- orthorhombic BaAgIn2Ge (No. 44), on the lattice of BaMgIn2Ge: GGA-PBEsol EPC constant λ 0.512, mean free path of electrons at 300 K 6.936 nm
- monoclinic Ca3AlGa2Si2TaO14 (No. 5): HSE V/N 12.2 Å³ per atom
- tetragonal Li2LaAlO4 (No. 121): GGA-PBEsol formation energy -2.80 eV per atom
- monoclinic Cd3Zn2Se4Te (No. 8): Stillinger-Weber (force field) V/N 26.8 Å³ per atom
- tetragonal Sr3Sc2O5Se (No. 123): GGA-PBEsol second-order elastic constant C33 109.2 GPa, second-order elastic constant C44 27.32 GPa, Poisson's ratio (Voigt–Reuss–Hill average) 0.304, longitudinal acoustic velocity (polycrystalline average) 5.513 km/s, transverse acoustic velocity v_T in polycrystalline form 2.925 km/s, θ_D from the mean sound velocity 384.2 K
- Cu2ZnSnS4 (I-4), -4.5% uniaxial strain along [001]: GGA-PBEsol V/N 19.2 Å³ per atom [experiment: unstrained Cu2ZnSnS4 (I-4): volume 20.02 Å³/atom (293 K, diffraction)]
- Sn5Se4Te (R-3m): PET-MAD-S 1.6 (machine-learned potential) second-order elastic constant C44 37.35 GPa, Poisson's ratio (Voigt–Reuss–Hill average) 0.278, longitudinal acoustic velocity (polycrystalline average) 3.610 km/s, transverse acoustic velocity v_T in polycrystalline form 2.001 km/s, θ_D from the mean sound velocity 217.5 K
- rhombohedral BaZnS2O8 (No. 148): r2SCAN+D4 (remark: without LO-TO splitting) highest Γ-point phonon frequency 1163 cm-1
- tetragonal TaTe4 (No. 124): PET-OMAD-S (machine-learned potential) second-order elastic constant C44 12.35 GPa, Poisson's ratio (Voigt–Reuss–Hill average) 0.236, longitudinal acoustic velocity (polycrystalline average) 2.812 km/s, transverse acoustic velocity v_T in polycrystalline form 1.652 km/s, θ_D from the mean sound velocity 177.8 K
- InGaAsBi (P-4m2): r²SCAN formation energy -0.17 eV per atom
- Au, -1.5% uniaxial strain along [001]: HISS density of states within about 0.2 eV of the Fermi energy 0.221 states/eV per atom, average Fermi velocity 17.30 10⁵ m/s, strain energy 0.810 meV/atom, longitudinal stress in uniaxial tension (+) or compression (−) -0.694 GPa
- cubic TiAlCo4 (No. 216): MACE-MPA-0 (machine-learned potential) V/N 12.1 Å³ per atom
- InBAl3Sb5 (Imm2): HSE computed band gap 0.59 eV
- BaCa5Si2O2 (Imm2): r²SCAN bulk modulus K 57 GPa
- monoclinic NbVSe5 (No. 5): GGA-PBEsol average nearest-neighbor distance around Nb (CN = 6) 2.557 angstrom, average nearest-neighbor distance around V (CN = 6) 2.442 angstrom
- cubic MoAl (No. 227): HSE computed band gap 0.00 eV